First-principles data

compound & space group & system & theory & remark & theoretical band gap [eV] & observed \\
\hline
monoclinic TiGeN$_2$O & Cm & under +3% shear between [001] and [010] & revPBE & - & 2.1 & - \\
monoclinic In$_6$PAs$_2$Sb$_3$ & Cm & - & r2SCAN+rVV10 & - & 0.0 & - \\
monoclinic Mg$_2$GaAl$_3$O$_8$ & Cm & uniaxially strained by -0.75% along [010] & DFT (PBEsol) & - & 3.4 & - \\
Ba2ZrSnO6 & Fm-3m & - & WC & - & 3.7 & BaZr0.5Sn0.5O3 (alloy, Pm-3m): band gap 4.2 eV (UV-vis diffuse reflectance at room temperature) \\
CdI2-type hafnium diselenide & - & (0001) in-plane biaxial strain of -3% & HSEsol & doubtful: the step to a band edge, which was taken from another method's bands, may not hold here & 0.3 & HfSe2 (P-3m1): band gap 1.13 eV (n-type) \\
rhombohedral KO$_3$Br & R3m & uniaxially strained by +0.8% along [1$\bar{1}$00] & PBE0@PBE & - & 6.3 & - \\
tetragonal KAgPbN$_2$ & P$\bar{4}$m2 & - & DFT (PBE) & - & 0.0 & - \\
orthorhombic HZO (HfZrO$_4$) & Pmmn & under biaxial strain of +1.5% in the (001) plane, other dimensions fixed & PBE0@PBE & - & 6.7 & - \\
orthorhombic In$_2$AlGaP$_3$As & Pmm2 & pressure: 3 GPa & HSE06@PBE & - & 1.8 & - \\
InAl4P2As3 & R3m & - & DFT (PBEsol) & - & 0.7 & - \\
orthorhombic CuGaAsBr & I2$_1$2$_1$2$_1$ & under +3.38% shear between [100] and [010] & hybrid DFT (HSE06) & - & 0.9 & - \\
BaSrHfTiO6 & Pmmm & +2% biaxial strain in the (100) plane & DFT (PBE) & - & 2.3 & - \\